First-principles data

- tungsten disulphide, neutral W-on-S antisite (WS) in a sheet, 36-atom cell: GGA-PBEsol (remark: doubtful) ionisation energy 4.86 eV
- chalcopyrite zinc tin diarsenide, (110) slab, 6.2 Å film: GGA-PBE ionisation energy 4.87 eV
- GeBiSbTe4, neutral Va_Te (next to 3 Bi) in a sheet, 28-atom cell: GGA-PBE (remark: doubtful) ionisation energy 4.77 eV
- 3C-gallium(III) phosphide, (110) slab, 3.8 Å film: GGA-PBEsol ionisation energy 5.57 eV [lab value: ionisation energy = 5.95 eV ((110) face)]
- In3Ga2P3As2 [R3m], (11-20) surface, 8.2 Å film: r²SCAN+D3(BJ) ionisation energy 5.34 eV
- orthorhombic Ga$_{2}$AlAs$_{3}$ [No. 44], (010) slab, 12.1 Å film: r²SCAN ionisation energy 5.40 eV
- Cu$_{3}$In$_{2}$AlO$_{6}$, film with its surfaces parallel to the (100) planes, about 14 Å thick (on the ordered crystal's own axes): r²SCAN ionisation energy 5.90 eV
- 3R-molybdenum(IV) selenide, isolated sheet, 3 layers: LDA+SOC (remark: doubtful) ionisation energy 5.10 eV
- monoclinic Pb$_{3}$Cd$_{2}$Se$_{5}$ [No. 12], (010) slab, 12.0 Å film: HSEsol ionisation energy 5.17 eV
- CdHgSe2 [P3m1], (11-20) surface, 4.3 Å film: GGA-PBEsol ionisation energy 5.64 eV
- rhombohedral bismuth antimonide [No. 160], (11-20) slab, 8.9 Å film: GGA-PBE ionisation energy 4.29 eV
- BiSb$_{3}$Se$_{2}$Te$_{4}$, isolated sheet: r²SCAN+rVV10 ionisation energy 5.13 eV